As measured, unstrained NbN (P63/mmc) has a volume of 10.55 Å³/atom (diffraction). With mBEEF, we obtain for δ′-NbN in P63/mmc ((11-20) in-plane biaxial strain of +0.5%) a mean atomic volume of 10.6 Å³/atom.
Calculations on Mg2InSbN4 in Pmn21 with SevenNet-0 (machine-learned potential) yield a mean atomic volume of 14.5 Å³/atom.
With mBEEF, we obtain for tetragonal Bi2VSbO8 in I-4 (P = 5 GPa) a mean atomic volume of 12.9 Å³/atom.
Calculations on tetragonal CdAl2GeN4 in I-42m with PET-OMat-S (machine-learned potential) yield a mean atomic volume of 12.0 Å³/atom.